compound, space group, system, method, volume [Å³/atom], experiment
zinc tin phosphide, "P-4m2, no. 115", +0.8% biaxial strain in the (001) plane, DFT (PBEsol), 22, -
RuPb2, "I4/mcm, no. 140", -, rev-vdW-DF2, 22, -
bismuth phosphate, "Cmcm, no. 63", -, r2SCAN meta-GGA, 13, BiPO4 (P21/m): volume 13.44 Å³/atom (diffraction)
SrSnS2, Pm, -, PET-OMat-S (machine-learned potential), 27, -